Computed values

At the rev-vdW-DF2 level, Ir2P in Fm-3m shows a V/N of 14.4 A^3/atom. In experiments on it, the volume is 14.19 Å³/atom (diffraction).
According to rev-vdW-DF2, orthorhombic WOI$_{3}$ in Pnnm (remark: open d shells are described poorly without a U) has a V/N of 30.5 A^3/atom.
According to rev-vdW-DF2, Cr3Si-type AlNb$_{3}$ has a V/N of 17.3 A^3/atom.
According to rev-vdW-DF2, TaI4 in P-1 has a V/N of 38.9 A^3/atom.
According to rev-vdW-DF2, beta-Si$_{3}$N$_{4}$ (remark: has imaginary modes) has a V/N of 10.5 A^3/atom. As measured, it has a volume of 10.42 Å³/atom (diffraction).
According to rev-vdW-DF2, monoclinic PdBr$_{2}$ in C2/c (remark: has imaginary modes) has a V/N of 27.8 A^3/atom. Experimentally, it has a volume of 27.39 Å³/atom (diffraction).
According to rev-vdW-DF2, orthorhombic NbBr$_{5}$ in Pnma has a V/N of 31.3 A^3/atom. As measured, NbBr5 (P-1) has a volume of 30.28 Å³/atom (215 K, diffraction).
At the rev-vdW-DF2 level, IrI3 in Fddd, orthorhombic shows a V/N of 33.2 A^3/atom.